We ran vdW-DF3-opt2 on CuBaTeF (space group No. 129) and found that its calculated band-gap energy is 0.92 eV. Experiment gives it a band gap of 2.3 eV (298 K, bulk sample).

We ran PBE+D3 on BaSnS2 (space group P21/c) and found that its calculated smallest direct gap is 1.80 eV. Experimentally, BaSnS2 (P21/c) has a band gap of 2.4 eV (monoclinic).

When pyrite-type NiS2 (space group No. 205) is calculated with PBE+U, the rigidity modulus μ of the isotropic aggregate is 52.8 GPa, the orientation-averaged Young's modulus is 129 GPa, the aggregate Poisson's ratio is 0.218, the elastic constant C11 is 141 GPa, the elastic constant C12 is 43.4 GPa and the elastic constant C13 is 43.4 GPa.

We ran HSE06 hybrid DFT on cubic SnTe and found that its maximum Gamma-point phonon wavenumber with the LO-TO correction is 116 1/cm and its ωLO(Γ) is 116 1/cm. Measurements on SnTe (Fm-3m) find a zone-centre LO phonon of 17.2 meV (rock salt, 4 K).

When orthorhombic PbSrO3 is calculated with HSEsol, the lattice constant a is 5.930 Å, the lattice parameter b is 8.244 Å and the cell length c is 5.799 Å. When it is measured, a = 5.954 Å (powder, diffraction, on the paper's own axes).

We ran HSE06+D3 on wurtzite ZnS (space group No. 186) and found that its rigidity modulus μ of the isotropic aggregate is 34.2 GPa, its orientation-averaged Young's modulus is 90.0 GPa, its aggregate Poisson's ratio is 0.316, its elastic constant C11 is 130 GPa, its elastic constant C12 is 63.3 GPa and its elastic constant C13 is 48.7 GPa. In the lab, it shows a shear modulus of 33.3 GPa (single crystal), a Young's modulus of 87.3 GPa (single crystal), a Poisson's ratio of 0.31 (single crystal), a C11 of 122 GPa (single crystal, ultrasonic), a C12 of 66.3 GPa and a C13 of 50.9 GPa.

When Ba2B10O17 (space group P-1) is calculated with r2SCAN+rVV10, the lattice constant a is 6.692 Å, the lattice parameter b is 9.780 Å, the cell length c is 9.929 Å, the unit cell angle ∠(b, c) is 77.33 °, the β is 83.54 ° and the unit cell angle ∠(a, b) is 73.82 °.

When Hf3Ge2 (space group No. 127) is calculated with DFT (PBEsol), the formation energy per atom is -0.77 eV per atom.

When CuCs2Cl4 (space group No. 62) is calculated with rev-vdW-DF2, the rigidity modulus μ of the isotropic aggregate is 4.95 GPa, the orientation-averaged Young's modulus is 13.4 GPa, the aggregate Poisson's ratio is 0.351, the elastic constant C11 is 26.5 GPa, the elastic constant C12 is 6.7 GPa and the elastic constant C13 is 12.0 GPa.

We ran PBE+U on Cu2Sb-type Mn2Sb and found that its lattice constant a is 4.443 Å and its cell length c is 6.728 Å. When it is measured, a = 4.08, c = 6.56 Å (Cu2Sb type).

We ran DFT (PBE) on CdSiP2 chalcopyrite and found that its average volume per atom is 21.6 Å³ per atom.

We ran rev-vdW-DF2 on pyrite-type MnS2 and found that its rigidity modulus μ of the isotropic aggregate is 105 GPa, its orientation-averaged Young's modulus is 254 GPa, its aggregate Poisson's ratio is 0.211, its elastic constant C11 is 357 GPa, its elastic constant C12 is 41.0 GPa and its elastic constant C13 is 41.0 GPa.

When alpha-Cd3As2 (space group No. 142) is calculated with DFT (PBE), the lattice constant a is 12.873 Å and the cell length c is 25.946 Å. When it is measured, a = 12.67, c = 25.48 Å (α, body-centered tetragonal, single crystal, X-ray Weissenberg photographs).

When Na2W2O7 (space group Cmce) is calculated with HSE06+D3 (remark: D3 may have made this false), the total (electronic + ionic) dielectric constant is 8.2. Experimentally, it has a static permittivity of 8.1 (ceramic, microwave frequency).

We ran DD-RSH-CAM on GaDy4SbS9 (space group No. 41) (using the r²SCAN-relaxed structure) (remark: 4f levels left out) and found that its calculated smallest direct gap is 3.41 eV. As measured, it has a band gap of 2.58 eV (orthorhombic).

We ran CAM-B3LYP on Nb2Rb3AsSe11 (space group No. 9) (based on the r²SCAN-rVV10 crystal structure) and found that its calculated smallest direct gap is 4.66 eV.

We ran PBE0 on Cr7C3 (space group Pnma) and found that its calculated band-gap energy is 0.00 eV. When Cr7C3 (phase not stated) is measured, the band gap is 0 eV (metallic, no gap).

We ran vdW-DF2 on ilmenite TiFeO3 and found that its average volume per atom is 11.1 Å³ per atom. Measurements on TiFeO3 (R-3) find a volume of 10.53 Å³/atom (diffraction).

We ran vdW-DF-cx on Er (space group P63/mmc) (remark: 4f moments left out) and found that its magnetic moment is 0.00 μ_B/atom. In the lab, it shows a saturation moment per atom of 9.1 μB (0 K).

We ran MACE-MPA-0 (a learned potential that was trained on PBE), at its own relaxed structure and not DFT's on Be2C (space group Fm-3m) and found that its formation energy per atom is -0.24 eV per atom. Measurements on it find a formation enthalpy of -117 kJ/mol (298 K, solution calorimetry in hydrochloric acid).

We ran r2SCAN+rVV10 on Sn2ZnSr2OS6 (space group No. 113) and found that its lattice constant a is 9.649 Å and its cell length c is 6.325 Å. Experimentally, Sn2ZnSr2OS6 (P-421m) has a = 9.664, c = 6.33 Å (tetragonal).

When ZrCuRbSe3 (space group No. 63) is calculated with r2SCAN+D4, the calculated band-gap energy is 0.50 eV. Experimentally, it has a band gap of 0.95 eV (diffuse reflectance).

When grossular garnet Al2Ca3Si3O12 is calculated with revTPSS, the compression modulus is 161 GPa. Experiment gives Al2Ca3Si3O12 (Ia-3d) a bulk modulus of 168.4 GPa (cubic garnet, single crystal, Brillouin spectroscopy).

We ran r2SCAN meta-GGA on GaSb (using r2SCAN+D4 cell and atomic positions) and found that its clamped-ion dielectric permittivity ε(∞) is 15.2. When it is measured, the electronic permittivity is 14.44 (cubic, 298 K).

We ran r2SCAN meta-GGA on Cs2HgSn3S8 (space group P212121) and found that its formation energy per atom is -0.74 eV per atom.

When rock salt CaSe (space group No. 225) is calculated with r2SCAN0, the rigidity modulus μ of the isotropic aggregate is 37.0 GPa, the orientation-averaged Young's modulus is 90.1 GPa, the aggregate Poisson's ratio is 0.216, the elastic constant C11 is 118 GPa, the elastic constant C12 is 20.2 GPa and the elastic constant C13 is 20.2 GPa.

When A15 Ti3Ir (space group Pm-3n) is calculated with r2SCAN+D3, the average volume per atom is 15.4 Å³ per atom. Experiment gives it a volume of 15.71 Å³/atom (diffraction).

When monoclinic ZrO2 is calculated with HSE06+D3, the lattice constant a is 5.095 Å, the lattice parameter b is 5.194 Å, the cell length c is 5.243 Å and the β is 99.21 °. Experimentally, ZrO2 (P21/c) has a = 5.147, b = 5.205, c = 5.319 Å (powder XRD, on the paper's own axes).

We ran MS2 on alpha-MoO3 (space group No. 62) and found that its lattice constant a is 15.109 Å, its lattice parameter b is 3.675 Å and its cell length c is 3.908 Å. When it is measured, a = 13.864, b = 3.698, c = 3.958 Å (powder X-ray diffraction, on the paper's own axes).

When orthorhombic CuGeO3 (space group No. 51) is calculated with PBE+D3, the lattice constant a is 8.467 Å, the lattice parameter b is 2.980 Å and the cell length c is 4.883 Å. Measurements on it find a = 8.5, b = 2.93, c = 4.8 Å (diffraction, on the paper's own axes).

We ran LAK on rhodochrosite (MnCO3) (space group No. 167) and found that its compression modulus is 113 GPa. When it is measured, the bulk modulus is 107 GPa.

When Cs4GeP4Se12 (space group No. 29) is calculated with HSE06 hybrid DFT (remark: it relaxed far from the starting structure), the formation energy per atom is -0.66 eV per atom.